1. B19 TiPd: r2SCAN meta-GGA lowest optical phonon at the zone centre (negative if imaginary) 80.31 cm⁻¹
2. InS (indium sulfide) (space group P6̄m2, hexagonal), on the lattice of InSe: HSE06+D3(BJ) calculated band gap 1.30 eV [lab value: unstrained InS (Pnnm): band gap 1.9 eV (single crystal, 300 K, optical measurements)]
3. La-Fe-Sn compound La₃FeSn (space group P4mm, tetragonal): DFT (PBEsol) volume 27.5 Å³ per atom
4. K₂CdSnS₄ (potassium cadmium tin sulfide) (space group I4̄2m, tetragonal), +1% biaxial strain in the (110) plane: PET-MAD-S 1.6 (machine-learned potential) energy relative to the unstrained cell 0.951 meV/atom, mean in-plane stress, positive in tension 0.613 GPa
5. Cd1 O6 Si1 Zn3 (space group R3m, rhombohedral): r2SCAN meta-GGA (remark: without LO-TO splitting) highest zone-center phonon frequency 678 cm⁻¹
6. Br4 Cs2 I2 Te1 (space group C2/m, monoclinic): DFT (PBEsol) (remark: doubtful: it relaxed to a cell whose proportions differ from the given one's by over 8%) hole mass (harmonic mean over directions) 1.089 m_e, shear modulus (Hill average) 5.94 GPa, Young's modulus (Hill average) 15.17 GPa, Poisson's ratio (Hill average) 0.277, longitudinal speed of sound in a polycrystal 2.039 km/s
7. Ag₃TiF₇ (silver titanium fluoride) (space group Cm, monoclinic): DFT (PBEsol) calculated band gap 1.64 eV
8. Rb2LaAgI6 (space group P-3m1): HSE06 hybrid DFT calculated smallest direct gap 3.592 eV, hole mass (harmonic mean over directions) 1.195 m_e
9. NaLi2AcP2 (space group P-3m1), -3% biaxial strain in the (0001) plane: HISS+SOC calculated band gap 1.52 eV
10. O8 Sb2 Sr3 (space group R3̄m, rhombohedral): r2SCAN meta-GGA (remark: doubtful) hole mass (harmonic mean over directions) 2.567 m_e
11. BaCa₃Ge₈ (barium calcium germanide) (space group R32, rhombohedral): HISS volume 24.6 Å³ per atom
12. B11 TiAg, +0.8% uniaxial strain along [110]: EAM (force field) lowest optical phonon at the zone centre (negative if imaginary) 82.52 cm⁻¹
13. Cs₂NiO₂ (cesium nickel oxide) (space group I4/mmm, tetragonal): r2SCAN meta-GGA volume 26.3 Å³ per atom
14. Ga₃AlP₄ (gallium aluminum phosphide) (space group Pmm2, orthorhombic): DFT-LDA (remark: doubtful: it includes the strain energy of another functional's geometry) formation energy -0.46 eV per atom
15. cubic BAs (space group F4̄3m, cubic), +3% uniaxial strain along [001], other dimensions held: PBEsol+D3 energy relative to the unstrained cell 9.701 meV/atom, uniaxial stress, positive in tension 7.456 GPa
16. Ti-Au-Ga compound Ti₃Au₂Ga (space group P4/mmm, tetragonal), on the lattice of Ti3Pt2Ga: HSE06 hybrid DFT calculated band gap 0.00 eV